jalpaite (Ag3CuS2), r2SCAN-optimized structure by evGW0 → theoretical least direct gap 1.00 eV [measured: band gap = 1.05 eV (tetragonal, 298 K, direct, approximate value)]
CrF2 (space group No. 14) by r2SCAN → spin moment of Cr 3.10 μB [measured: ordered moment = 3.96 μB (for Cr, 4.2 K)]
AlVTe2O8 (space group No. 14) by vdW-DF2 → volume 14.1 Å³/atom [measured: volume = 13.05 Å³/atom (298 K, diffraction)]
IrO2 (space group P42/mnm) by LAK → spin moment of Ir 0.26 μB
CdCl2-type NiI2 (space group No. 166) by vdW-DF-cx → theoretical band gap 0.14 eV [measured: band gap = 1.7 eV (charge-transfer gap)]
oldhamite (CaS) by vdW-DF-cx → lattice constant a 5.644 Å [measured: a = 5.69 Å (cubic)]
α-MnMoO4 by r²SCANh → formation energy -2.16 eV/atom [measured: formation enthalpy = -1191.6 kJ/mol (monoclinic, 298 K)]
YMnO3 (space group No. 185) by r²SCAN0 → theoretical band gap 3.75 eV [measured: optical gap = 1.28 eV (hexagonal, single crystal, 298 K, absorption edge)]
CrB-type YSi by PBEsol → formation energy -0.93 eV/atom [measured: formation enthalpy = -135 kJ/mol (298 K)]
orthorhombic AgNbO3 (space group No. 57) by r²SCANh → theoretical least direct gap 3.01 eV [measured: band gap = 2.8 eV (polycrystal, UV-vis absorption)]
YbTe (space group Fm-3m) by PBEsol → bulk modulus 45 GPa [measured: bulk modulus = 46 GPa (powder, high-pressure X-ray diffraction)]
LiEuPSe4 (space group No. 40) by optB88-vdW → formation energy -0.93 eV/atom
MgS (space group No. 216) by LAK → theoretical band gap 4.57 eV
YbCl2 (space group No. 61) by r²SCAN0 → formation energy -2.76 eV/atom [measured: formation enthalpy = -191.1 kcal/mol (298 K)]
Li2GeO3 (space group No. 36) by BLYP → static dielectric constant 7.2 [measured: static permittivity = 6.36 (powder, Hakki-Coleman microwave resonator)]
KV2O4(IO3)3 (space group No. 46) by PBEsol → lattice constant a 13.777 Å, lattice constant b 10.190 Å, lattice constant c 7.870 Å [measured: a = 14.136, b = 10.201, c = 8.064 Å (293 K, diffraction, on the paper's own axes)]
Cu2ZnGeSe4 (space group I-4) by r²SCAN+D4 → volume 21.5 Å³/atom [measured: Cu2ZnGeSe4 (I-42m): volume = 21.73 Å³/atom (diffraction)]
KYbSiS4 (space group No. 4) by LAK → spin moment of Yb 0.76 μB
zircon-type DyVO4 by MS2 → isotropic shear modulus 51.1 GPa, isotropic Young's modulus 137 GPa, isotropic Poisson's ratio 0.340, elastic constant C11 249 GPa, elastic constant C12 54.9 GPa, elastic constant C13 95.6 GPa [measured: C11 = 242 GPa, C12 = 50 GPa (tetragonal I4_1/amd, 298 K, Brillouin scattering)]
CoCO3 (space group No. 167) by PBEsol → lattice constant a 4.616 Å, lattice constant c 14.634 Å [measured: a = 4.662, c = 14.955 Å (powder, X-ray diffraction)]
galena (PbS) (space group Fm-3m) by HSE06 → bulk modulus 58 GPa [measured: bulk modulus = 52.9 GPa]
hcp Dy by r2SCAN (remark: 4f moments left out) → spin moment of Dy 0.35 μB [measured: ordered moment = 9.5 μB (for Dy, same in ferromagnetic and helical states, neutron diffraction)]
SrIn2As2 (space group No. 194) by rVV10 → bulk modulus 43 GPa
LiInS2 (space group Pna21) by rVV10 → formation energy -0.99 eV/atom